Relaxed structures from a DFT study of Be on Si's site in HfSiO4 (I41/amd)

They can include metastable forms and reference structures, such as a clean host or a free molecule. Learned potentials proposed many of the starting structures, and made any amorphous part.

A periodic cell (BeHf16O64Si15, charge -1, net moment 1 μB), relaxed in HSE06 with forces of up to 0.19 eV/Å left:
96
Lattice="6.5812 -6.5812 5.9708 6.5812 6.5812 5.9708 -6.5812 -6.5812 5.9708" pbc="T T T"
O -1.218 -1.652 2.666
O 1.223 -1.639 2.66
Si 0.004 -1.642 3.725
Hf 3.367 1.644 3.739
O 3.287 -2.851 4.148
O 3.282 -0.427 4.15
O -0.003 -2.851 4.809
O 0.045 -0.424 4.796
Hf -0.005 -4.937 5.219
Si 3.289 -1.643 5.227
O -4.482 -4.937 5.64
O 4.471 -4.937 5.625
O 2.072 1.644 5.603
O 4.502 1.644 5.64
O -2.069 -4.937 5.653
O 2.063 -4.937 5.652
O 2.076 -1.649 6.301
O 4.497 -1.636 6.301
Si -3.287 -4.937 6.726
Si 3.284 -4.937 6.724
Hf 6.581 -1.732 6.718
Hf 0.008 -1.639 6.721
Si 3.268 1.644 6.703
Hf 6.581 5.021 6.719
O 0.009 -6.151 7.136
O 6.547 -6.158 7.112
O 0.009 -3.722 7.136
O 6.547 -3.716 7.113
O 6.585 0.424 7.138
O 6.585 2.864 7.137
O 3.293 -6.155 7.79
O -3.273 -6.148 7.807
O -3.273 -3.725 7.807
O 3.293 -3.719 7.79
O 3.276 0.431 7.781
O 3.275 2.858 7.781
Be 6.444 -4.936 8.146
Hf -3.293 -8.229 8.208
Hf 3.299 -8.224 8.211
Si 0.037 -4.937 8.213
Hf 3.299 -1.65 8.21
Si 6.576 1.645 8.203
O -1.214 -8.218 8.625
O 1.215 -8.226 8.621
O -1.214 -1.657 8.625
O 7.804 -1.654 8.63
O 1.215 -1.648 8.621
O 5.363 -1.641 8.637
O 7.793 -4.936 9.193
O -1.186 -4.937 9.287
O 1.241 -4.937 9.287
O 5.372 -4.937 9.348
O 5.36 1.645 9.285
O 7.785 1.645 9.295
Si 0.003 -8.222 9.703
Hf 3.377 -4.937 9.701
Si 0.003 -1.652 9.703
Si 6.586 -1.651 9.696
Hf 3.271 1.645 9.7
Hf 9.878 1.645 9.717
O 3.296 -9.443 10.116
O 3.293 -7.019 10.122
O 3.292 -2.854 10.122
O 9.864 -2.865 10.121
O 3.296 -0.43 10.116
O 9.869 -0.441 10.118
O 0.001 -9.443 10.761
O 0.004 -7.01 10.773
O 0.004 -2.864 10.773
O 6.626 -2.868 10.767
O 0.001 -0.431 10.762
O 6.578 -0.442 10.78
Si 3.296 -8.231 11.194
Hf 0.031 -4.937 11.217
Hf 6.519 -4.937 11.154
Si 3.296 -1.643 11.194
Si 9.87 -1.649 11.197
Hf -0.004 -11.518 11.324
O 2.082 -4.937 11.622
O 4.498 -4.937 11.661
O 2.091 -8.239 12.276
O 4.514 -8.219 12.267
O 4.513 -1.654 12.267
O 11.079 -1.656 12.272
O 2.091 -1.634 12.276
O 8.658 -1.643 12.272
Si 3.271 -4.937 12.711
Hf 6.589 -1.653 12.692
O 6.571 -6.152 13.111
O 6.571 -3.721 13.111
O 3.274 -6.153 13.779
O 3.274 -3.72 13.779
Hf 3.289 -8.226 14.178
Si 6.573 -4.937 14.196
O 5.348 -4.937 15.253
O 7.8 -4.937 15.252

A periodic cell (BeHf16O64Si15, charge +2), relaxed in HSE06 with forces of up to 0.38 eV/Å left:
96
Lattice="6.5812 -6.5812 5.9708 6.5812 6.5812 5.9708 -6.5812 -6.5812 5.9708" pbc="T T T"
O -1.192 -1.57 2.601
O 1.184 -1.577 2.606
Si -0.006 -1.617 3.717
Hf 3.276 1.645 3.759
O 3.276 -2.861 4.144
O 3.296 -0.438 4.152
O 0.004 -2.843 4.777
O -0.052 -0.406 4.788
Hf 0.005 -4.936 5.229
Si 3.29 -1.651 5.225
O -4.541 -4.936 5.616
O -2.096 -4.936 5.642
O 2.101 -4.936 5.646
O 4.55 -4.936 5.617
O 4.532 1.645 5.65
O 2.111 1.645 5.735
O 4.518 -1.659 6.291
O 2.08 -1.64 6.31
Si -3.322 -4.936 6.712
Si 3.329 -4.936 6.708
Hf -0.009 -1.66 6.706
Hf 6.58 -1.489 6.71
Hf 6.58 4.779 6.71
Si 3.347 1.645 6.755
O -0.007 -6.149 7.113
O 6.579 -5.594 7.145
O 6.579 -4.276 7.145
O -0.007 -3.723 7.113
O 6.578 0.457 7.13
O 6.578 2.833 7.13
O -3.339 -6.148 7.788
O 3.342 -6.139 7.802
O -3.339 -3.724 7.787
O 3.343 -3.733 7.802
O 3.361 0.429 7.823
O 3.36 2.862 7.823
Hf -3.286 -8.216 8.214
Hf 3.28 -8.225 8.21
Si -0.029 -4.936 8.185
Hf 3.28 -1.647 8.21
Si 6.587 1.646 8.234
O -1.209 -8.247 8.636
O 1.21 -8.235 8.64
Be 6.681 -4.936 8.626
O 5.39 -1.722 8.572
O 7.766 -1.714 8.577
O -1.209 -1.625 8.635
O 1.211 -1.637 8.64
O -1.223 -4.936 9.27
O 1.184 -4.935 9.265
O 5.384 1.646 9.302
O 7.795 1.646 9.293
O 5.351 -4.936 9.364
O 7.834 -4.936 9.475
Si -0.002 -8.235 9.711
Hf 3.187 -4.936 9.732
Si 6.575 -1.674 9.688
Si -0.001 -1.637 9.711
Hf 3.33 1.646 9.715
Hf 9.846 1.646 9.693
O 3.302 -9.431 10.118
O 3.295 -7.007 10.121
O 3.295 -2.865 10.121
O 9.877 -2.852 10.123
O 3.302 -0.441 10.117
O 9.857 -0.43 10.114
O 6.586 -0.447 10.747
O 0 -9.422 10.842
O -0.003 -7.003 10.773
O -0.003 -2.869 10.773
O 6.529 -2.884 10.76
O 0 -0.449 10.842
Hf 0.008 -11.517 10.949
Hf -0.023 -4.936 11.141
Si 3.288 -8.225 11.2
Si 3.288 -1.647 11.199
Si 9.871 -1.64 11.195
Hf 6.647 -4.935 11.274
O 2.05 -4.936 11.612
O 4.489 -4.936 11.626
O 2.055 -8.226 12.258
O 4.492 -8.227 12.286
O 8.661 -1.65 12.28
O 2.056 -1.645 12.258
O 4.492 -1.644 12.286
O 11.099 -1.631 12.262
Si 3.278 -4.936 12.691
Hf 6.572 -1.63 12.677
O 6.597 -6.165 13.091
O 6.597 -3.707 13.091
O 3.256 -6.151 13.769
O 3.256 -3.721 13.768
Si 6.592 -4.936 14.118
Hf 3.295 -8.237 14.184
O 5.376 -4.936 15.192
O 7.804 -4.936 15.195

A periodic cell (BeHf16O64Si15, charge +1, net moment 1 μB), relaxed in HSE06 with forces of up to 0.32 eV/Å left:
96
Lattice="6.5812 -6.5812 5.9708 6.5812 6.5812 5.9708 -6.5812 -6.5812 5.9708" pbc="T T T"
O -1.187 -1.586 2.607
O 1.187 -1.586 2.607
Si 0 -1.624 3.723
Hf 3.239 1.646 3.76
O 3.298 -0.442 4.149
O 3.28 -2.859 4.151
O 0 -2.863 4.769
O 0 -0.455 4.829
Hf 0.001 -4.936 5.238
Si 3.296 -1.649 5.228
O -4.54 -4.936 5.611
O -2.099 -4.936 5.639
O 2.1 -4.936 5.639
O 4.541 -4.936 5.612
O 4.533 1.645 5.645
O 2.099 1.645 5.709
O 4.526 -1.654 6.29
O 2.092 -1.65 6.315
Si -3.323 -4.936 6.709
Si 3.324 -4.936 6.709
Hf 0.001 -1.65 6.703
Hf 6.581 -1.484 6.714
Si 3.331 1.645 6.735
Hf 6.581 4.775 6.714
O 0 -6.149 7.115
O 6.581 -5.599 7.14
O 6.582 -4.277 7.141
O 0 -3.723 7.115
O 6.582 0.458 7.13
O 6.582 2.833 7.13
O -3.338 -6.15 7.781
O 3.338 -6.15 7.781
O -3.338 -3.722 7.781
O 3.338 -3.722 7.781
O 3.348 0.43 7.811
O 3.348 2.861 7.811
Hf -3.282 -8.216 8.216
Hf 3.283 -8.216 8.214
Si 0 -4.936 8.195
Hf 3.283 -1.655 8.214
Si 6.582 1.646 8.233
O -1.21 -8.246 8.641
O 1.211 -8.246 8.641
Be 6.582 -4.934 8.647
O 5.395 -1.705 8.578
O 7.769 -1.705 8.577
O -1.21 -1.626 8.64
O 1.211 -1.626 8.641
O -1.215 -4.936 9.264
O 1.216 -4.936 9.264
O 5.374 1.646 9.293
O 7.789 1.646 9.293
O 5.343 -4.935 9.43
O 7.82 -4.935 9.43
Si 0 -8.238 9.711
Hf 3.343 -4.936 9.729
Si 6.582 -1.666 9.694
Si 0 -1.635 9.71
Hf 3.317 1.646 9.698
Hf 9.846 1.645 9.699
O 3.302 -9.44 10.121
O 3.284 -7.024 10.12
O 3.284 -2.848 10.12
O 9.88 -2.848 10.12
O 3.302 -0.431 10.121
O 9.862 -0.431 10.121
O 6.581 -0.427 10.74
O 0 -9.423 10.842
O 0 -7.008 10.773
O 0 -2.863 10.773
O 6.581 -2.835 10.8
O 0 -0.449 10.841
Hf 0 -11.517 10.956
Hf 0 -4.936 11.118
Si 3.287 -8.23 11.199
Hf 6.582 -4.936 11.201
Si 3.287 -1.641 11.199
Si 9.877 -1.641 11.199
O 2.049 -4.936 11.615
O 4.483 -4.936 11.679
O 2.056 -8.235 12.261
O 4.49 -8.231 12.287
O 2.056 -1.636 12.261
O 4.49 -1.64 12.287
O 8.673 -1.64 12.286
O 11.107 -1.636 12.261
Si 3.251 -4.936 12.705
Hf 6.582 -1.64 12.674
O 6.582 -6.168 13.084
O 6.582 -3.704 13.084
O 3.234 -6.151 13.782
O 3.234 -3.721 13.782
Si 6.582 -4.936 14.102
Hf 3.299 -8.237 14.187
O 5.372 -4.935 15.19
O 7.791 -4.935 15.19

A periodic cell (BeHf16O64Si15, charge +1, net moment 3 μB), relaxed in DD-RSH-CAM with forces of up to 0.27 eV/Å left:
96
Lattice="6.5812 -6.5812 5.9708 6.5812 6.5812 5.9708 -6.5812 -6.5812 5.9708" pbc="T T T"
O -1.202 -1.645 2.636
O 1.203 -1.644 2.636
Si 0 -1.617 3.715
Hf 3.388 1.64 3.743
O 3.292 -2.852 4.15
O 3.275 -0.434 4.152
O 0 -0.352 4.723
O 0 -2.804 4.812
Hf -0.001 -4.927 5.217
Si 3.281 -1.645 5.226
O -2.094 -4.933 5.649
O 2.094 -4.933 5.648
O 2.09 1.644 5.636
O -4.511 -4.978 5.669
O 4.512 -4.978 5.668
O 4.503 1.639 5.651
O 2.071 -1.634 6.297
O 4.484 -1.646 6.299
Si -3.297 -4.94 6.73
Si 3.298 -4.94 6.729
Hf 6.582 -1.706 6.708
Hf 0.001 -1.647 6.741
Si 3.287 1.641 6.723
Hf 6.582 4.836 6.7
O 0.001 -6.132 7.12
O 0.001 -3.723 7.132
O 6.582 -3.712 7.058
O 6.581 0.418 7.143
O 6.581 2.813 7.141
O 6.582 -6.153 7.218
O -3.296 -6.141 7.812
O 3.296 -6.141 7.812
O -3.279 -3.738 7.809
O 3.279 -3.738 7.809
O 3.289 0.439 7.797
O 3.297 2.847 7.793
Be 6.582 -4.792 8.126
Hf -3.289 -8.234 8.209
Hf 3.289 -8.236 8.209
Si 0.002 -4.933 8.193
Hf 3.292 -1.644 8.208
Si 6.582 1.608 8.223
O -1.205 -8.199 8.61
O 1.206 -8.198 8.61
O 5.371 -1.664 8.628
O 7.792 -1.664 8.628
O -1.202 -1.645 8.64
O 1.203 -1.645 8.64
O 5.373 -4.893 9.233
O 7.79 -4.892 9.231
O -1.185 -4.942 9.284
O 1.189 -4.941 9.285
O 5.378 1.636 9.298
O 7.785 1.636 9.299
Si 0.001 -8.199 9.681
Hf 3.195 -4.941 9.714
Si 6.581 -1.661 9.691
Si 0.001 -1.633 9.722
Hf 3.289 1.635 9.711
Hf 9.874 1.635 9.711
O 3.29 -9.433 10.121
O 3.307 -7.016 10.123
O 3.293 -2.867 10.127
O 9.87 -2.868 10.127
O 3.296 -0.45 10.117
O 9.867 -0.45 10.118
O 0 -9.416 10.728
O 6.581 -2.906 10.729
O 0 -7.012 10.768
O 0 -2.869 10.779
O 6.581 -0.467 10.782
O 0 -0.446 10.818
Hf 0.001 -11.449 11.199
Si 3.301 -8.227 11.197
Hf 0.002 -4.973 11.219
Si 3.292 -1.652 11.194
Si 9.871 -1.653 11.193
Hf 6.58 -4.926 11.282
O 2.08 -4.942 11.62
O 4.49 -4.937 11.608
O 2.098 -8.227 12.27
O 4.511 -8.215 12.269
O 2.084 -1.65 12.269
O 4.498 -1.658 12.266
O 8.665 -1.658 12.266
O 11.079 -1.65 12.269
Si 3.293 -4.941 12.695
Hf 6.582 -1.63 12.687
O 6.581 -6.129 13.12
O 6.581 -3.729 13.12
O 3.293 -6.143 13.769
O 3.285 -3.734 13.764
Hf 3.289 -8.227 14.179
Si 6.582 -4.929 14.209
O 5.37 -4.923 15.267
O 7.793 -4.923 15.268

A periodic cell (BeHf16O64Si15, net moment 2 μB), relaxed in DD-RSH-CAM with forces of up to 0.26 eV/Å left:
96
Lattice="6.5812 -6.5812 5.9708 6.5812 6.5812 5.9708 -6.5812 -6.5812 5.9708" pbc="T T T"
O 1.199 -1.66 2.641
O -1.206 -1.644 2.638
Si -0.003 -1.634 3.72
Hf 3.216 1.648 3.734
O 3.277 -0.451 4.149
O 3.296 -2.861 4.151
O 0.003 -2.836 4.801
O -0.038 -0.416 4.777
Hf 0.009 -4.928 5.225
Si 3.284 -1.653 5.225
O -4.498 -4.978 5.65
O -2.088 -4.934 5.645
O 2.101 -4.934 5.649
O 4.521 -4.975 5.673
O 2.096 1.642 5.693
O 4.499 1.64 5.655
O 4.486 -1.659 6.301
O 2.076 -1.641 6.299
Si -3.293 -4.94 6.724
Si 3.303 -4.94 6.73
Hf 6.585 -1.721 6.715
Hf -0.007 -1.635 6.724
Si 3.315 1.641 6.741
Hf 6.58 4.839 6.701
O -0.009 -6.131 7.125
O -0.008 -3.723 7.135
O 6.628 -3.725 7.062
O 6.576 0.415 7.137
O 6.576 2.817 7.138
O 6.622 -6.149 7.225
O -3.313 -6.149 7.791
O 3.293 -6.142 7.811
O -3.292 -3.728 7.786
O 3.277 -3.738 7.808
O 3.308 0.436 7.812
O 3.315 2.85 7.808
Hf -3.293 -8.23 8.211
Hf 3.284 -8.234 8.21
Si -0.038 -4.93 8.205
Be 6.731 -4.787 8.21
Hf 3.288 -1.649 8.21
Si 6.588 1.606 8.215
O -1.208 -8.21 8.609
O 1.206 -8.203 8.613
O 5.369 -1.669 8.629
O -1.204 -1.63 8.636
O 1.203 -1.64 8.641
O 7.79 -1.647 8.634
O 5.369 -4.896 9.195
O -1.229 -4.942 9.283
O 1.172 -4.942 9.283
O 5.386 1.636 9.296
O 7.795 1.636 9.286
O 7.792 -4.891 9.358
Si -0.004 -8.203 9.679
Hf 3.194 -4.938 9.719
Si -0.003 -1.629 9.718
Si 6.578 -1.648 9.696
Hf 3.294 1.636 9.714
Hf 9.883 1.638 9.696
O 3.286 -9.432 10.125
O 3.301 -7.021 10.119
O 3.286 -2.862 10.124
O 9.879 -2.846 10.124
O 3.294 -0.45 10.121
O 9.871 -0.436 10.119
O -0.002 -9.422 10.727
O -0.004 -7.019 10.765
O -0.006 -2.861 10.777
O 6.54 -2.853 10.771
O -0.001 -0.442 10.816
O 6.584 -0.443 10.775
Hf 0.011 -11.45 11.214
Si 3.295 -8.226 11.199
Hf -0.037 -4.974 11.195
Hf 6.649 -4.926 11.177
Si 3.285 -1.651 11.195
Si 9.873 -1.642 11.192
O 2.076 -4.943 11.614
O 4.495 -4.938 11.575
O 2.091 -8.22 12.267
O 4.5 -8.228 12.272
O 2.075 -1.651 12.267
O 8.668 -1.651 12.266
O 4.487 -1.643 12.27
O 11.078 -1.636 12.272
Si 3.308 -4.94 12.673
Hf 6.573 -1.642 12.677
O 6.595 -6.137 13.109
O 6.595 -3.72 13.107
O 3.307 -6.14 13.755
O 3.297 -3.733 13.75
Hf 3.287 -8.231 14.181
Si 6.59 -4.928 14.181
O 5.381 -4.922 15.253
O 7.798 -4.923 15.255

A periodic cell (BeHf16O64Si15, charge -1, net moment 1 μB), relaxed in DD-RSH-CAM with forces of up to 0.30 eV/Å left:
96
Lattice="6.5812 -6.5812 5.9708 6.5812 6.5812 5.9708 -6.5812 -6.5812 5.9708" pbc="T T T"
O -1.209 -1.642 2.659
O 1.21 -1.642 2.659
Si 0 -1.652 3.725
Hf 3.203 1.643 3.732
O 3.291 -2.852 4.15
O 3.299 -0.447 4.148
O 0 -2.865 4.795
O 0 -0.475 4.823
Hf 0.001 -4.941 5.23
Si 3.296 -1.647 5.221
O -2.096 -4.937 5.642
O 2.097 -4.937 5.642
O 4.504 1.65 5.649
O -4.507 -4.896 5.652
O 4.508 -4.896 5.652
O 2.088 1.649 5.661
O 2.096 -1.65 6.297
O 4.505 -1.648 6.296
Si -3.299 -4.932 6.722
Si 3.3 -4.932 6.722
Hf 0.001 -1.635 6.702
Hf 6.582 -1.552 6.701
Si 3.299 1.649 6.717
Hf 6.582 5.024 6.716
O 0.001 -6.148 7.133
O 6.582 -6.141 7.061
O 0.001 -3.739 7.123
O 6.582 0.472 7.134
O 6.582 2.88 7.133
O 6.582 -3.723 7.226
O -3.288 -6.145 7.781
O 3.288 -6.145 7.781
O -3.307 -3.72 7.786
O 3.308 -3.72 7.786
O 3.302 0.44 7.793
O 3.295 2.854 7.797
Hf -3.292 -8.216 8.21
Hf 3.293 -8.216 8.209
Si 0.001 -4.941 8.213
Hf 3.289 -1.646 8.21
Si 6.582 1.687 8.206
Be 6.582 -5.078 8.279
O -1.205 -8.24 8.639
O 1.206 -8.24 8.639
O -1.208 -1.663 8.611
O 1.209 -1.663 8.611
O 5.379 -1.624 8.61
O 7.784 -1.625 8.61
O 5.367 -4.977 9.319
O 7.797 -4.977 9.318
O -1.209 -4.929 9.278
O 1.21 -4.929 9.278
O 5.376 1.656 9.282
O 7.787 1.656 9.282
Si 0 -8.246 9.714
Hf 3.38 -4.938 9.703
Si 0 -1.666 9.676
Si 6.582 -1.64 9.69
Hf 3.284 1.654 9.697
Hf 9.879 1.654 9.696
O 3.292 -9.434 10.121
O 3.284 -7.029 10.119
O 3.305 -2.836 10.114
O 9.859 -2.836 10.114
O 3.284 -0.43 10.124
O 9.88 -0.43 10.124
O 0 -0.446 10.723
O 0 -9.433 10.813
O 0 -7.019 10.776
O 0 -2.845 10.764
O 6.582 -2.828 10.775
O 6.582 -0.431 10.761
Hf 6.582 -4.942 11.066
Hf 0.001 -11.584 11.225
Si 3.286 -8.228 11.192
Hf 0.001 -4.897 11.17
Si 3.295 -1.639 11.195
Si 9.869 -1.639 11.195
O 2.079 -4.931 11.62
O 4.495 -4.933 11.632
O 2.078 -8.229 12.266
O 4.486 -8.231 12.268
O 2.091 -1.641 12.265
O 4.498 -1.64 12.271
O 8.665 -1.639 12.271
O 11.073 -1.641 12.266
Si 3.283 -4.932 12.688
Hf 6.582 -1.665 12.689
O 6.582 -6.162 13.112
O 6.582 -3.722 13.113
O 3.28 -6.141 13.764
O 3.287 -3.727 13.768
Hf 3.293 -8.227 14.181
Si 6.582 -4.943 14.164
O 5.374 -4.948 15.247
O 7.79 -4.948 15.247

A periodic cell (BeHf16O64Si15, charge -2), relaxed in DD-RSH-CAM:
96
Lattice="6.5812 -6.5812 5.9708 6.5812 6.5812 5.9708 -6.5812 -6.5812 5.9708" pbc="T T T"
O -1.212 -1.649 2.665
O 1.213 -1.649 2.665
Si 0 -1.651 3.727
Hf 3.195 1.645 3.731
O 3.286 -0.449 4.149
O 3.287 -2.853 4.151
O 0.001 -2.862 4.798
O 0 -0.469 4.82
Hf 0 -4.936 5.224
Si 3.288 -1.648 5.225
O -4.467 -4.936 5.629
O 4.467 -4.936 5.628
O -2.074 -4.937 5.652
O 2.075 -4.937 5.651
O 2.084 1.644 5.663
O 4.496 1.644 5.651
O 4.488 -1.651 6.301
O 2.084 -1.649 6.299
Si -3.285 -4.936 6.722
Si 3.286 -4.936 6.722
Hf 6.582 -1.742 6.718
Hf 0 -1.627 6.718
Si 3.296 1.645 6.72
Hf 6.582 5.032 6.719
O 6.582 -6.152 7.099
O 0.001 -6.143 7.136
O 0.001 -3.731 7.136
O 6.582 -3.722 7.102
O 6.582 0.43 7.138
O 6.582 2.858 7.137
O -3.288 -6.149 7.785
O 3.288 -6.148 7.785
O -3.288 -3.724 7.785
O 3.288 -3.724 7.785
O 3.296 0.435 7.795
O 3.296 2.854 7.795
Hf -3.296 -8.222 8.209
Hf 3.297 -8.222 8.211
Si 0 -4.937 8.223
Be 6.582 -4.931 8.209
Hf 3.296 -1.651 8.211
Si 6.582 1.645 8.197
O -1.209 -8.223 8.626
O 1.21 -8.223 8.626
O -1.209 -1.652 8.626
O 1.209 -1.652 8.625
O 5.37 -1.643 8.635
O 7.794 -1.643 8.636
O -1.213 -4.936 9.282
O 1.214 -4.936 9.282
O 5.366 -4.934 9.319
O 7.797 -4.934 9.319
O 5.376 1.645 9.283
O 7.788 1.645 9.284
Si 0 -8.222 9.7
Hf 3.388 -4.937 9.703
Si 0 -1.651 9.7
Si 6.581 -1.641 9.698
Hf 3.273 1.645 9.702
Hf 9.89 1.645 9.701
O 3.295 -9.434 10.122
O 3.296 -7.03 10.12
O 3.296 -2.843 10.12
O 9.867 -2.842 10.12
O 3.295 -0.439 10.121
O 9.868 -0.439 10.121
O 0 -9.434 10.758
O 0 -7.022 10.769
O 0 -2.851 10.769
O 6.582 -2.822 10.792
O 0 -0.439 10.756
O 6.582 -0.429 10.769
Hf 6.581 -4.936 11.047
Si 3.294 -8.23 11.196
Hf 0 -4.936 11.196
Si 3.294 -1.643 11.195
Si 9.869 -1.643 11.196
Hf 0.001 -11.518 11.343
O 2.085 -4.937 11.622
O 4.498 -4.937 11.635
O 2.094 -8.232 12.271
O 4.498 -8.231 12.269
O 2.094 -1.641 12.27
O 4.498 -1.642 12.269
O 8.665 -1.642 12.27
O 11.069 -1.641 12.271
Si 3.286 -4.937 12.691
Hf 6.581 -1.664 12.69
O 6.582 -6.159 13.122
O 6.582 -3.714 13.122
O 3.286 -6.146 13.766
O 3.286 -3.727 13.765
Hf 3.286 -8.233 14.18
Si 6.582 -4.937 14.181
O 5.359 -4.936 15.24
O 7.804 -4.936 15.24

A periodic cell (BeHf16O64Si15, charge -1, net moment 1 μB), relaxed in DD-RSH-CAM with forces of up to 0.34 eV/Å left:
96
Lattice="6.5812 -6.5812 5.9708 6.5812 6.5812 5.9708 -6.5812 -6.5812 5.9708" pbc="T T T"
O -1.21 -1.648 2.667
O 1.214 -1.632 2.662
Si 0.003 -1.638 3.726
Hf 3.385 1.644 3.744
O 3.287 -2.842 4.149
O 3.287 -0.433 4.153
O -0.003 -2.841 4.807
O 0.041 -0.428 4.795
Hf -0.006 -4.937 5.218
Si 3.288 -1.642 5.227
O -4.473 -4.937 5.644
O 4.46 -4.937 5.625
O 2.083 1.644 5.604
O 4.497 1.644 5.642
O -2.075 -4.937 5.657
O 2.068 -4.937 5.653
O 2.083 -1.648 6.299
O 4.489 -1.638 6.3
Si -3.285 -4.937 6.728
Si 3.282 -4.937 6.723
Hf 6.58 -1.736 6.715
Hf 0.008 -1.639 6.72
Si 3.27 1.644 6.703
Hf 6.58 5.025 6.716
O 6.539 -6.154 7.099
O 0.011 -6.143 7.137
O 0.011 -3.73 7.137
O 6.539 -3.72 7.1
O 6.586 0.433 7.141
O 6.586 2.855 7.14
O -3.269 -6.14 7.808
O 3.291 -6.147 7.788
O -3.269 -3.734 7.808
O 3.291 -3.727 7.788
O 3.277 0.438 7.779
O 3.277 2.851 7.779
Be 6.43 -4.936 8.137
Hf -3.293 -8.228 8.209
Hf 3.299 -8.224 8.211
Si 0.04 -4.937 8.212
Hf 3.299 -1.65 8.21
Si 6.576 1.645 8.205
O -1.206 -8.216 8.625
O 1.208 -8.225 8.62
O -1.206 -1.658 8.625
O 7.795 -1.661 8.633
O 1.207 -1.649 8.62
O 5.371 -1.644 8.638
O 7.788 -4.936 9.189
O -1.174 -4.937 9.287
O 1.233 -4.937 9.285
O 5.367 1.644 9.285
O 7.777 1.644 9.295
O 5.372 -4.937 9.355
Si 0.003 -8.22 9.701
Hf 3.377 -4.937 9.7
Si 0.004 -1.654 9.701
Si 6.585 -1.655 9.697
Hf 3.269 1.645 9.701
Hf 9.878 1.645 9.718
O 3.296 -9.436 10.118
O 3.295 -7.027 10.124
O 9.869 -2.859 10.124
O 3.295 -2.847 10.124
O 9.868 -0.45 10.12
O 3.296 -0.438 10.118
O 0.001 -9.431 10.757
O 0.005 -7.015 10.769
O 0.005 -2.858 10.77
O 6.622 -2.864 10.767
O 6.578 -0.452 10.778
O 0.002 -0.443 10.758
Si 3.297 -8.232 11.194
Hf 0.039 -4.937 11.221
Hf 6.511 -4.937 11.162
Si 3.297 -1.642 11.194
Si 9.87 -1.65 11.197
Hf -0.005 -11.518 11.327
O 2.09 -4.937 11.627
O 4.489 -4.937 11.665
O 2.1 -8.241 12.275
O 4.506 -8.22 12.266
O 4.506 -1.654 12.266
O 11.07 -1.654 12.27
O 2.1 -1.632 12.275
O 8.665 -1.645 12.269
Si 3.27 -4.937 12.714
Hf 6.59 -1.653 12.692
O 6.568 -6.145 13.115
O 6.568 -3.729 13.114
O 3.274 -6.146 13.779
O 3.274 -3.727 13.778
Hf 3.288 -8.227 14.178
Si 6.573 -4.937 14.198
O 5.352 -4.937 15.249
O 7.795 -4.937 15.249

A periodic cell (BeHf16O64Si15, charge +2), relaxed in DD-RSH-CAM with forces of up to 0.24 eV/Å left:
96
Lattice="6.5812 -6.5812 5.9708 6.5812 6.5812 5.9708 -6.5812 -6.5812 5.9708" pbc="T T T"
O -1.177 -1.586 2.607
O 1.185 -1.573 2.602
Si 0.006 -1.614 3.717
Hf 3.405 1.645 3.765
O 3.281 -2.841 4.151
O 3.291 -0.43 4.151
O -0.002 -2.833 4.777
O 0.049 -0.412 4.787
Hf -0.006 -4.936 5.229
Si 3.296 -1.639 5.228
O -4.541 -4.936 5.622
O -2.108 -4.936 5.645
O 2.104 -4.936 5.644
O 4.532 -4.936 5.614
O 4.53 1.645 5.644
O 2.102 1.645 5.651
O 2.098 -1.647 6.312
O 4.521 -1.638 6.285
Si -3.327 -4.936 6.71
Si 3.323 -4.936 6.712
Hf 0.011 -1.658 6.707
Hf 6.583 -1.472 6.704
Si 3.303 1.645 6.718
Hf 6.583 4.763 6.704
O 0.01 -6.141 7.114
O 6.569 -5.589 7.147
O 6.569 -4.285 7.147
O 0.01 -3.731 7.114
O 6.587 0.466 7.135
O 6.587 2.825 7.135
O -3.331 -6.133 7.8
O 3.341 -6.141 7.785
O -3.331 -3.739 7.8
O 3.341 -3.73 7.785
O 3.324 0.44 7.796
O 3.324 2.851 7.795
Hf -3.278 -8.224 8.211
Hf 3.287 -8.22 8.212
Si 0.035 -4.936 8.184
Hf 3.286 -1.652 8.212
Si 6.577 1.646 8.238
O -1.202 -8.232 8.64
O 1.203 -8.242 8.636
Be 6.456 -4.934 8.623
O 5.404 -1.705 8.577
O 7.767 -1.718 8.572
O -1.202 -1.64 8.64
O 1.204 -1.629 8.636
O -1.171 -4.936 9.264
O 1.22 -4.936 9.269
O 7.805 -4.936 9.348
O 5.375 1.646 9.293
O 7.771 1.646 9.304
O 5.328 -4.935 9.491
Si 0.003 -8.234 9.709
Hf 3.31 -4.936 9.736
Si 6.587 -1.676 9.687
Si 0.003 -1.638 9.708
Hf 3.317 1.645 9.692
Hf 9.834 1.645 9.715
O 3.304 -9.434 10.117
O 3.286 -7.025 10.123
O 9.872 -2.861 10.121
O 3.286 -2.846 10.123
O 3.304 -0.437 10.117
O 9.863 -0.45 10.121
O 6.579 -0.458 10.748
O 0.001 -9.417 10.833
O 0.005 -7.006 10.769
O 0.005 -2.866 10.769
O 6.63 -2.878 10.758
O 0.001 -0.455 10.833
Hf -0.005 -11.517 10.947
Hf 0.028 -4.936 11.143
Si 3.291 -8.23 11.195
Si 9.877 -1.651 11.199
Si 3.291 -1.641 11.195
Hf 6.507 -4.936 11.28
O 2.054 -4.936 11.624
O 4.461 -4.936 11.714
O 2.07 -8.233 12.26
O 4.494 -8.221 12.278
O 4.494 -1.65 12.278
O 11.103 -1.652 12.256
O 2.07 -1.638 12.26
O 8.679 -1.643 12.283
Si 3.231 -4.936 12.731
Hf 6.592 -1.632 12.678
O 6.566 -6.155 13.092
O 6.566 -3.716 13.092
O 3.221 -6.145 13.796
O 3.221 -3.727 13.796
Si 6.573 -4.936 14.12
Hf 3.303 -8.229 14.182
O 5.37 -4.936 15.196
O 7.777 -4.936 15.194
